DFT results

Sb3AlPAs3 [R3m] by DFT (r2SCAN) (remark: doubtful: it relaxed to a cell whose proportions differ from the given one's by over 8%) -> calculated band gap 0.33 eV
ZrCoNiSi2 [I-4m2] by DFT (r2SCAN) -> net moment 0.26 μB per atom
WRuAl2 [Ama2, orthorhombic] by r2SCAN+D3(BJ)-ATM -> volume 14.4 Å³ per atom
PtNi2Al3 [P4/mmm] by DFT (PBEsol) -> density of states within about 0.2 eV of the Fermi level 0.387 states/eV per atom
KBaAs [P63/mmc, hexagonal] by DFT (r2SCAN) -> hole mass (harmonic mean over directions) 0.244 m_e
Zr3Pd4Sb4 [I-42m, tetragonal] by hybrid DFT (HSE06) -> energy of formation -0.96 eV per atom
H5NF2 [Imm2] by HSE06+BSE -> binding energy of the lowest direct exciton 2.121 eV, energy of the lowest bright exciton 7.067 eV, refractive index at 589 nm with excitons 1.416 [expt.: H5NF2 (solid, Pmna): refractive index 1.39 (at 589 nm)]
La2Y2PSbBi2 [P2/m, monoclinic], +1.2% biaxial strain in the (100) plane by DFT (r2SCAN) -> lattice constant a 7.699 Å, lattice constant b 4.491 Å, lattice constant c 7.877 Å, density 6.667 g/cm³, mean distance to the nearest neighbour 3.118 Å, shortest distance from La to its first shell of neighbours 3.056 Å
Al2Y [I4/mmm] by DFT (PBEsol) -> energy of formation -0.27 eV per atom [expt.: Al2Y (Fd-3m): formation enthalpy -160.4 kJ/mol (Calvet calorimetry)]
Pb2CdS2Te [Cm, monoclinic] by hybrid DFT (HSE06) -> calculated band gap 0.96 eV
SnSiS2Se2 [C2] by PET-OMat-S (machine-learned potential) -> volume 29.1 Å³ per atom
CaIrRhO6 [P312, trigonal] by MACE-MPA-0 (machine-learned potential) -> energy of formation -1.41 eV per atom
Mg3TiRh4 [R-3m, rhombohedral] by hybrid DFT (HSE06) -> calculated band gap 0.00 eV
BeZnB [F-43m] by SevenNet-l3i5 (machine-learned potential) -> energy of formation 0.27 eV per atom
TiTa2W5 [I4/mmm] by EAM (force field) -> elastic constant C44 130.5 GPa, Poisson's ratio (Hill average) 0.297, longitudinal speed of sound in a polycrystal 4.859 km/s, transverse speed of sound in a polycrystal 2.610 km/s, elastic Debye temperature 341.0 K
MgPb2SnTe3S [Pm, monoclinic] by DFT (PBEsol) -> energy of formation -0.50 eV per atom
Ba3Ca [Pmm2, orthorhombic] by DFT-LDA (remark: doubtful) -> mean Fermi velocity 2.150 10⁵ m/s
K3Ta2NbO9 [P-3m1, trigonal] by BLYP (remark: doubtful: it includes the strain energy of another functional's geometry) -> energy of formation -2.82 eV per atom
PbGe3 [R3m] by PET-MAD-S 1.6 (machine-learned potential) (remark: without LO-TO splitting) -> top optical phonon 264 cm⁻¹
In2Al4N3As3 [P3m1, trigonal], on the lattice of Ga2Al4N3As3 by DFT (PBEsol) (remark: without LO-TO splitting) -> top optical phonon 760 cm⁻¹
AuPd [P-6m2] by DFT (r2SCAN) -> density 15.46 g/cm³, mean distance to the nearest neighbour 2.832 Å, lattice constant a 2.832 Å, lattice constant c 4.692 Å, mean distance from the Au site to its 12 nearest neighbours 2.846 Å
Ga2STe2 [Cc] by MN12-SX -> calculated band gap 2.33 eV
AgIrS2 [R-3m] by MS-B86bl -> volume 19.7 Å³ per atom
Sr3SeTe2 [Immm, orthorhombic] by AFQMC -> cohesive energy 4.183 eV/atom